{"formula": "Pd4Ag5", "sg": "C2/m, #12", "case": "(001) biaxial strain, ε = +0.75%", "xc": "DFT (LDA)", "calculated electronic band gap [eV]": 0.00}
{"formula": "Mn2Ru5Co", "sg": "P3m1, #156", "case": "cell parameters taken from Mn2Fe5Co", "xc": "DFT-r2SCAN", "calculated electronic band gap [eV]": 0.00}
{"formula": "Zn5CdS2Se4", "sg": "P1", "xc": "DFT-HSE06", "calculated electronic band gap [eV]": 2.48}
{"formula": "PtTl2F6", "sg": "P-3m1, #164", "case": "+3% axial strain along [1-100] at fixed cross-section", "xc": "r2SCANh", "calculated electronic band gap [eV]": 3.60}
{"formula": "CaRuFeP2", "sg": "I-4m2, #119", "xc": "DFT-PBEsol", "calculated electronic band gap [eV]": 0.00}
{"formula": "C8H6F3NO", "sg": "P-1, #2", "case": "under 3 GPa", "xc": "GW (G0W0@HSE06)", "calculated electronic band gap [eV]": 5.84}
{"formula": "C4H4As8", "sg": "P21/c, #14", "xc": "DD-RSH-CAM", "calculated electronic band gap [eV]": 0.76}
{"formula": "CsH3Cd2S2O10", "sg": "C2/m, #12", "case": "cell parameters taken from CsH3Cu2S2O10", "xc": "DFT-r2SCAN", "calculated electronic band gap [eV]": 4.04}
{"formula": "Cu2MnGeS4", "sg": "I-42m, #121", "case": "under biaxial strain of +2% in the (001) plane, other dimensions fixed", "xc": "DFT-HSE06", "calculated electronic band gap [eV]": 1.61, "lab value": "unstrained Cu2MnGeS4 (orthorhombic wurtz-stannite, Pmn21): band gap = 2.21 eV (powder, diffuse reflectance UV-vis-NIR)"}
{"formula": "MoF3", "sg": "Pm-3m, #221", "xc": "DFT (LDA)", "calculated electronic band gap [eV]": 0.00}
{"formula": "Ba2Li2STeF2", "sg": "P4mm, #99", "xc": "DFT-HSE06", "calculated electronic band gap [eV]": 3.49}
{"formula": "Au3BiSe4", "sg": "I-42m, #121", "xc": "vdW-DF-cx", "calculated electronic band gap [eV]": 0.00}
{"formula": "CuS2C2O6F6", "sg": "P-1, #2", "xc": "rev-vdW-DF2", "calculated electronic band gap [eV]": 0.17}
{"formula": "BaCrPO6", "sg": "P312", "xc": "PBE0", "calculated electronic band gap [eV]": 2.79}
{"formula": "Ga4B3As7", "sg": "R3m", "case": "+2% biaxial strain in the (0001) plane", "xc": "DFT-HSE06", "calculated electronic band gap [eV]": 0.87}
{"formula": "WFe5", "sg": "P-62m, #189", "xc": "DFT-r2SCAN", "remark": "doubtful", "calculated electronic band gap [eV]": 0.00}
{"formula": "CoNi5", "sg": "C2/m, #12", "case": "(001) biaxial strain, ε = -1%", "xc": "optB88-vdW", "calculated electronic band gap [eV]": 0.00}
{"formula": "Mo2S2SeTe", "sg": "P3m1, #156", "xc": "GW (G0W0@PBE)", "calculated electronic band gap [eV]": 0.95}
{"formula": "B5PAs3Sb", "sg": "R3m, #160", "case": "under biaxial strain of +3% in the (10-10) plane, other dimensions fixed", "xc": "DFT-HSE06", "calculated electronic band gap [eV]": 0.87}
{"formula": "Ba2PtNiZn6", "sg": "Fm-3m, #225", "xc": "DFT-HSE06", "calculated electronic band gap [eV]": 0.00}
{"formula": "NbGe2", "sg": "Pnma", "xc": "DFT-HSE06", "calculated electronic band gap [eV]": 0.00, "lab value": "NbGe2 (P6222): band gap = 0 eV (a metal, no gap)"}
{"formula": "Ni2AuCuSn4", "sg": "P-3m1, #164", "xc": "HSE12s", "calculated electronic band gap [eV]": 0.00}
{"formula": "Ba2MgS2Br2", "sg": "I4/mmm, #139", "case": "(001) biaxial strain, ε = +2.4%", "xc": "DFT-HSE06", "calculated electronic band gap [eV]": 3.63}
{"formula": "YRuPO", "sg": "P4/nmm, #129", "case": "(001) biaxial strain, ε = +0.5%", "xc": "PBEsol+DMFT", "calculated electronic band gap [eV]": 0.00}
{"formula": "CSe2", "sg": "P42/mnm, #136", "case": "starting from the P41212 structure", "xc": "GW (G0W0@r2SCAN)", "calculated electronic band gap [eV]": 4.82}
{"formula": "YGa3B4O12", "sg": "R32, #155", "case": "under 16 GPa", "xc": "GW (G0W0@r2SCAN)", "calculated electronic band gap [eV]": 7.90}
{"formula": "Nb2GaCl6", "sg": "C2/m, #12", "xc": "N12", "remark": "doubtful: a missing or small moment may come from starting with too little spin, or none", "calculated electronic band gap [eV]": 0.00}
{"formula": "CaTl2Bi2", "sg": "I4/mmm, #139", "xc": "HISS", "calculated electronic band gap [eV]": 0.00}
{"formula": "CrVO4-type PVO4", "case": "AFM ↑↓↑↓", "xc": "DFT-PBEsol", "remark": "doubtful: the gap is so narrow that the bands may be crossed or inverted", "calculated electronic band gap [eV]": 0.08}
{"formula": "RuAgF6", "sg": "P-31c, #163", "case": "under 5 GPa", "xc": "DFT (LDA)", "calculated electronic band gap [eV]": 0.37}
{"formula": "Pb2KCuS2F2", "sg": "P-4m2, #115", "case": "cell parameters taken from Pb2AgCuS2F2", "xc": "HSE12", "calculated electronic band gap [eV]": 2.72}
{"formula": "ordered In0.875Al0.125Sb", "sg": "Amm2, #38", "xc": "TM", "calculated electronic band gap [eV]": 0.17}